First-principles data

Within DFT (LDA), rocksalt TiC is found to have an average volume per atom of 9.7 A^3/atom. Experiment gives it a volume of 10.13 Å³/atom (diffraction).

kotulskite (PdTe) (space group P63/mmc) (+0.5% biaxial strain in the (0001) plane) was studied in DFT-r2SCAN, where its unit-cell edge length a equals 4.205 Å, its unit-cell parameter c equals 5.706 Å, its density equals 8.895 g/cc, its average nearest-neighbor distance ⟨d_NN⟩ equals 2.816 Å, its minimum first-shell coordination distance d_min of Pd equals 2.816 Å and its longest Pd–X distance (X = first-shell neighbor) equals 2.853 Å. Experimentally, unstrained PdTe (NiAs type, P63/mmc) has a = 4.14 Å. Experimentally, unstrained PdTe (kotulskite, nickeline type, P63/mmc) has a density of 9.18 g/cm³.

LaAgPb (space group #186) was studied in DFT-r2SCAN, where its density of states within about 0.2 eV of the Fermi energy equals 0.170 states/eV per atom.

WP4 (space group #15) was studied in DFT-PBEsol, where its compression modulus equals 154 GPa.